{"formula": "BaCaTi2O6", "sg": "P4/mmm", "case": "+3% biaxial strain in the (001) plane", "xc": "r2SCAN meta-GGA", "computed bandgap [eV]": 2.10}
{"formula": "Ta2O5", "sg": "Cmmm", "case": "+1.2% biaxial strain in the (010) plane", "lab value": "unstrained Ta2O5 (phase not stated): band gap 4.0 eV", "xc": "GGA-PBEsol", "computed bandgap [eV]": 2.00}
{"formula": "NaCo4BiO7", "sg": "Cmc2_1", "xc": "r2SCAN meta-GGA", "computed Eg sampled on the k-grid (possibly larger than the full-zone gap, set to 0 when less than 0.1 eV) [eV]": 0.00}
{"formula": "HfTi2N3", "sg": "P-3m1", "xc": "GGA-PBEsol", "enthalpy of formation [eV/atom]": -1.94}
{"formula": "Mo (molybdenum)", "sg": "Im-3m", "lab value": "volume 15.57 Å³/atom (diffraction)", "xc": "GGA-PBEsol", "volume [Å3/atom]": 15.3}
{"formula": "rock-salt gallium nitride", "sg": "Fm-3m", "case": "-4.5% biaxial strain in the (001) plane", "lab value": "unstrained GaN (P63mc): band gap 3.4 eV (bulk)", "xc": "TASK", "computed min. direct gap [eV]": 3.515}
{"formula": "As4P3Cl3", "sg": "Pc", "xc": "HSE06@PBE", "computed min. direct gap [eV]": 1.279}
{"formula": "CaTiO2S", "sg": "P4/mmm", "xc": "r2SCAN meta-GGA", "computed bandgap [eV]": 1.21}